{"compound": "rhombohedral ordered LiTa0.5Nb0.5O3", "space_group": "R3", "method": "DFT-PBEsol", "shear modulus (VRH average) [GPa]": 76.85, "aggregate Young's modulus Y (VRH) [GPa]": 190.3, "elastic tensor component C11 [GPa]": 213.8, "elastic tensor component C12 [GPa]": 56.67, "elastic tensor component C13 [GPa]": 75.59, "elastic tensor component C33 [GPa]": 252.4}
{"compound": "3C-germanium carbide", "method": "MACE-MPA-0+D3(BJ) (machine-learned potential)", "compression modulus [GPa]": 179}
{"compound": "cubic CuAl3", "space_group": "Pm-3m", "method": "DFT-PBE", "mass density [g/cm3]": 3.952, "average nearest-neighbor distance [Å]": 2.779, "a [Å]": 3.930, "mean interatomic distance between copper and its 12 nearest neighbouring atoms [Å]": 2.779, "mean interatomic distance between aluminum and its 12 nearest neighbouring atoms [Å]": 2.779}
{"compound": "Co3Ni2Si10", "space_group": "Immm", "method": "optB88-vdW", "density of states within about 0.4 eV of the Fermi energy [states/eV per atom]": 0.227}
{"compound": "KO3Cl phase II", "system": "(11-20) face, 8.6-Å-thick slab", "method": "DFT-r2SCAN", "E_vac − E_VBM [eV]": 6.7}
{"compound": "trigonal ordered Hf0.75Zr0.25AlN2", "space_group": "P-3m1", "method": "PET-OMat-S (machine-learned potential)", "V/N [Å³/atom]": 10}
{"compound": "orthorhombic Zn3CaO4", "space_group": "Amm2", "system": "point defect N(O) (next to 2 Ca and 2 Zn), 25% N doping", "method": "DFT (LDA)", "total spin magnetic moment of the cell [μ_B]": 1, "maximum site-projected spin moment [μ_B]": 0.280}
{"compound": "B27 titanium monosilicide", "system": "(001) face, 12.3-Å-thick slab", "method": "MS2", "work function φ [eV]": 4.1}
{"compound": "cubic calcium chloride", "space_group": "Fm-3m", "system": "(111) face, 7.6-Å-thick slab", "method": "DFT-PBEsol", "E_vac − E_VBM [eV]": 7.3}
{"compound": "CrSiTe3", "space_group": "R-3", "method": "DFT (LDA)", "maximum site-projected spin moment [μ_B]": 3.031, "lab value": "ordered moment = 2.86 μB (layered rhombohedral, single crystal, for Cr, 2 K, dc magnetization)"}
{"compound": "monoclinic Sn4AuAg3La3", "space_group": "Cm", "method": "DFT-PBEsol", "mean interatomic distance between silver and its 5 nearest neighbouring atoms [Å]": 2.840, "mean interatomic distance between gold and its 5 nearest neighbouring atoms [Å]": 2.822}
{"compound": "Ge2C3Si3", "space_group": "P3m1", "method": "GFN1-xTB (tight binding)", "remark": "doubtful: the cell and its end members may not have kept one structure", "energy of mixing ΔE_mix (reference states: Ge5Si3 and C5Si3, both in space group P3m1) [meV atom⁻¹]": 132.0}
{"compound": "TiRuNiAl", "space_group": "P4mm", "system": "(110) surface, 4.3 Å film", "method": "DFT-PBEsol", "work function φ [eV]": 4.6}
{"compound": "trigonal Pt2Ge", "space_group": "P31m", "system": "point defect Al(Ge) (site 2 of 2), substitution level 1/9", "method": "LAK", "density of states within about 0.4 eV of the Fermi energy [states/eV per atom]": 0.242}
{"compound": "tetragonal ordered HgS0.8Se0.2", "space_group": "I-4m2", "system": "(100) face, 4.2-Å-thick slab", "method": "DFT-PBEsol", "CBM depth below vacuum [eV]": 4.3}
{"compound": "rhombohedral ordered K0.5Na0.5SbO3", "space_group": "R3", "system": "point defect Na(K)[0], supercell size: 40 atoms, reference: pure elements", "method": "DFT-PBE", "defect formation enthalpy ΔHf [eV]": 0.1}
{"compound": "chalcopyrite CuGaSe2", "space_group": "I-42d", "method": "HSEsol", "calculated E_gap [eV]": 1.0, "lab value": "band gap = 1.6 eV"}
{"compound": "monoclinic Al3B5N8", "space_group": "Cm", "system": "point defect V(Al)[0] (site 1 of 3), supercell size: 32 atoms, reference: pure elements", "method": "DFT-r2SCAN", "remark": "doubtful: the run may have ended in a false, metastable or unconverged electronic or spin state", "defect formation enthalpy ΔHf [eV]": 7.7}
{"compound": "BiSbSeTe2", "system": "point defect V(Te)[0] (next to 1 Bi and 2 Sb) in a sheet, 20-atom simulation cell", "method": "PBE0@PBE", "E_vac − E_VBM [eV]": 5.1}
{"compound": "211 MAX phase AlZr2C", "system": "point defect S(C), substitution level 1/8", "method": "DFT-PBEsol", "density of states within about 0.4 eV of the Fermi energy [states/eV per atom]": 0.423}
{"compound": "wurtzite zinc selenide", "space_group": "P63mc", "system": "point defect N(Se), substitution level 1/18", "method": "DFT-PBEsol", "substitution energy E_sub [eV]": 2.5}
{"compound": "cotunnite-type strontium hydride", "system": "(001) face, 18.0-Å-thick slab", "method": "optB88-vdW", "calculated smallest valence-to-conduction band gap at the same k-point [eV]": 3.182}
{"compound": "trigonal platinum diantimonide", "space_group": "P-3m1", "system": "(10-10) face, 13.8-Å-thick slab", "method": "optB88-vdW", "density of states within about 0.2 eV of the Fermi energy [states/eV per atom]": 0.497}
{"compound": "B1 hafnium nitride", "system": "(001) face, 18.2-Å-thick slab", "method": "rev-vdW-DF2", "remark": "doubtful: it includes the strain energy of another functional's geometry", "surface energy [J/m^2]": 1.9}
{"compound": "fcc palladium", "system": "(111) face, 8.9-Å-thick slab", "method": "DFT-PBE", "density of states within about 0.2 eV of the Fermi energy [states/eV per atom]": 2.369}
{"compound": "MoWO4Cl4", "space_group": "Pm", "method": "rev-vdW-DF2", "energy of mixing ΔE_mix (reference states: WO2Cl2 and MoO2Cl2, both in space group Pmc21) [meV atom⁻¹]": 2.392}
{"compound": "cubic Al3SrLiP4", "space_group": "P-43m", "method": "HSE06@PBE", "calculated E_gap [eV]": 2.2}
{"compound": "scheelite-type zirconium germanate", "system": "(001) face, 10.5-Å-thick slab", "method": "DFT-r2SCAN", "E_vac − E_VBM [eV]": 7.8}
{"compound": "hexagonal AgPt", "space_group": "P-6m2", "method": "DFT-PBE", "V/N [Å³/atom]": 16}
{"compound": "carobbiite (potassium fluoride)", "system": "(001) face, 15.9-Å-thick slab", "method": "HSE06@PBE", "calculated E_gap [eV]": 7.2, "lab value": "bulk KF (Fm-3m): band gap = 11.0 eV"}
{"compound": "monoclinic WTi3Si8", "space_group": "C2", "system": "point defect W(Ti)[0] (site 2 of 2), 36-atom simulation cell", "method": "r2SCAN+D3(BJ)", "density of states within about 0.4 eV of the Fermi energy [states/eV per atom]": 0.378}
{"compound": "monoclinic In2SbBi", "space_group": "P21/m", "system": "(010) face, 7.2-Å-thick slab", "method": "DFT (LDA)", "remark": "doubtful: the cells may differ in a second way, such as a distortion that only some of them made, so their differences needn't come from the stated change", "work function φ [eV]": 4.3}